crystal	symmetry	case	method	remark	result	experiment
Cs₂NaRhCl₆	P3̄m1	-	GGA-PBEsol	without LO-TO splitting	maximum zone-center phonon frequency (no LO-TO splitting) 317 1/cm	-
PbO₂	C2/m	-	r²SCAN	doubtful: the gap is so narrow that the bands may be crossed or inverted	calculated lowest direct band-gap energy E_dir 0.161 eV	-
Rb₂CdF₄	I4/mmm	-	LDA	without LO-TO splitting	maximum zone-center phonon frequency (no LO-TO splitting) 486 1/cm	-
ε-Bi₂O₃	Pccn	(100) plane strained biaxially by +3%, remaining dimensions unchanged	LDA	-	calculated lowest direct band-gap energy E_dir 2.223 eV	unstrained Bi2O3 (β, tetragonal, P-421c): band gap = 2.58 eV
SrCa₃S₄	P4/mmm	-	GGA-PBEsol	-	formation energy -2.20 eV per atom	-
BaS₃	P4̄2₁m	under biaxial strain of +1% in the (001) plane	HSE06	-	atomic volume 25.4 Å^3/atom	unstrained BaS3 (P21212): volume = 24.16 Å³/atom (diffraction)
TiWGe	I4mm	-	HSE06	-	atomic volume 15.3 Å^3/atom	-
Zn₂PbSnS₄	P2/m	-	r²SCAN	-	calculated band gap Eg 0.00 eV	-
BaCaPd	P2₁/m	-	HSE06	without LO-TO splitting	maximum zone-center phonon frequency (no LO-TO splitting) 172 1/cm	-
LaZnGa₃	I4̄m2	-	GGA-PBEsol	-	elastic stiffness coefficient c33 130.3 GPa; elastic stiffness coefficient c44 18.05 GPa; orientationally averaged unscreened plasma frequency 3.680 eV; basal-plane Drude plasma energy ħω_p 3.985 eV; directionally averaged resistivity–mean free path product 24.36 10⁻¹⁶ Ω m²; in-plane ρ0 × λ (⊥ c) 21.70 10⁻¹⁶ Ω m²	-
Ba8SbP3	Amm2	-	GGA-PBEsol	doubtful: the cell and its end members may not have kept one structure	ΔE_mix vs. I4/mmm Ba₂Sb and I4/mmm Ba₂P 16.66 meV per atom	-
LiTl4F5	I4/m	-	GGA-PBEsol	-	formation energy -1.91 eV per atom	-
CdBe7S5Se3	P3m1	+0.5% biaxial strain in the (0001) plane	SevenNet-0 (machine-learned potential)	-	atomic volume 16.9 Å^3/atom	-
SrZnInGa₂	C2	-	r²SCAN+rVV10+SOC	-	atomic volume 21.9 Å^3/atom	-
CsCo₂P₂	I4/mmm	[001] axis strained by +1.6%, remaining dimensions unchanged	LDA	-	calculated band gap Eg 0.00 eV	-
SrBaO₂	I4₁/amd	-	MS2	doubtful: it includes the strain energy of another functional's geometry	formation energy -2.75 eV per atom	-
Tl₂H₂TeSe	P1̄	-	N12	doubtful: it includes the strain energy of another functional's geometry	ΔE_mix vs. P1̄ TlHSe and P1̄ TlHTe 2.220 meV per atom	-
SrCd₅	P6/mmm	-	PET-OMAD-S (machine-learned potential)	-	bulk modulus 39 GPa	-
RbK₂Nb₃O₉	P3m1	-	r²SCAN	doubtful	harmonic mean of the directional hole effective masses 1.706 m_e	-
NiAuSn	I4/mmm	-	GGA-PBEsol	-	atomic volume 17.0 Å^3/atom	-
TiRu₅	Cmmm	-	MACE-MPA-0 (machine-learned potential)	-	formation energy -0.09 eV per atom	-
KAg2PO3S	Cm	on the lattice of KNa2PO3S	GGA-PBEsol	-	min. optical phonon freq. at Γ (imag. as negative) 12.71 1/cm; average ε∞ 4.393; polarization-averaged long-wavelength refractive index 2.096	-
SrPtO₃	Cmcm	-	MVS	-	effective mass of electrons 1.34 m_e	-
MoWReS₅Te	Cm	-	HSE06+D3(BJ)	-	density of states within about 0.4 eV of the Fermi energy 0.241 states/eV per atom; ΔE_mix vs. Cm Mo₂ReS₅Te and Cm W₂ReS₅Te -8.646 meV per atom	-